DFT results

Compound  Space group  Theory  Remark  Result  measured
ZnNi7Mo2  C2/m  GGA-PBE  -  calculated band gap E_g 0.00 eV  -
CdCu2Zr  Fm-3m  r²SCAN  -  D_calc 8.58 g/cm3; cohesive energy E_c 3.81 eV atom⁻¹; density of states at the Fermi level 0.33 per eV per atom  -
ThCu2Ba2S5  C2/m  HSE  -  calculated band gap E_g 1.74 eV  band gap = 1.86 eV (single crystal, single-crystal optical measurement)
Sn3GdN5  Cmcm  GGA-PBE  -  B_0 159 GPa  -
ScY3O6  R-3  r²SCAN  -  D_calc 4.80 g/cm3; energy above the convex hull of competing phases -5 meV per atom; cohesive energy E_c 7.22 eV atom⁻¹  -
TaKSe3  P2_1  HSE  -  calculated E_g^dir 0.19 eV  -
LaBO3  P2_12_12_1  GGA-PBE  -  calculated E_g^dir 4.54 eV  -
InNaCs4Te4  I222  GGA-PBE  -  magnetic moment 0.00 μB per atom  -
NiNa2Te2  C2/m  r2SCAN+rVV10  -  magnetic moment 0.00 μB per atom  -
Fe2CuKS4  Pc  r²SCAN  -  magnetic moment 0.00 μB per atom  -
UMnCd2O6  R3  r2SCAN+U  the magnetic order is undecided  magnetic moment 0.50 μB per atom  -
Zr5TiO2  Pmm2  r²SCAN  -  enthalpy of formation -1.51 eV atom⁻¹  -